tetragonal NaZnSb (sodium zinc antimonide) [P4/nmm, No. 129] by DFT (LDA) => mean atomic volume 23 A^3/atom [experiment: volume 24.61 Å³/atom (diffraction)]
trigonal SrGaSnH [P3m1, No. 156] by LAK => mean atomic volume 23 A^3/atom [experiment: volume 22.59 Å³/atom (diffraction)]
orthorhombic B2NP [Pmc21, No. 26] by DFT-PBE => mean atomic volume 9 A^3/atom
cubic Al3BP4 [P-43m, No. 215] by PET-OMat-S (machine-learned potential) => mean atomic volume 18 A^3/atom
zinc-blende Sn0.5Ge0.5 by GFN1-xTB (tight binding) => mean atomic volume 28 A^3/atom
trigonal yttrium oxide fluoride by PET-OMAD-S (machine-learned potential) => mean atomic volume 13 A^3/atom [experiment: volume 13.10 Å³/atom (diffraction)]
MgZn2O3 [I4/mmm], -0.75% uniaxial strain along [001] by DFT (LDA) => mean atomic volume 9 A^3/atom
B1 lithium chloride, +3.6% (001) biaxial strain by DFT-PBE => mean atomic volume 18 A^3/atom [experiment: unstrained LiCl (Fm-3m): volume 17.00 Å³/atom (diffraction)]
cubic KBa3 [Fm-3m, No. 225] by DFT (LDA) => mean atomic volume 56 A^3/atom
trigonal InAuPdSn [P3m1, No. 156] by DFT-r2SCAN => mean atomic volume 21 A^3/atom
MoP [P-6m2] by DFT-PBE => mean atomic volume 15 A^3/atom [experiment: volume 14.35 Å³/atom (diffraction)]
tetragonal lead titanium oxide [P4mm, No. 99], -1.6% (001) biaxial strain by DFT-PBEsol => mean atomic volume 13 A^3/atom [experiment: unstrained PbTiO3 (P4mm): volume 12.68 Å³/atom (298 K, diffraction)]
SrGaSiH [P3m1], +1% biaxial strain in the (0001) plane by DFT-PBEsol => mean atomic volume 18 A^3/atom [experiment: unstrained SrGaSiH (P3m1): volume 19.00 Å³/atom (diffraction)]
brucite MgH2O2, P = 1.5 GPa by PBEsol+D3(BJ) => mean atomic volume 7 A^3/atom [experiment: MgH2O2 (P-3m1) at ambient pressure: volume 8.20 Å³/atom (diffraction)]
GaScN2 [P3m1] by DFT-PBEsol => mean atomic volume 13 A^3/atom
AlB2-type ZrB2 [P6/mmm] by DFT-r2SCAN => mean atomic volume 10 A^3/atom [experiment: volume 10.18 Å³/atom (diffraction)]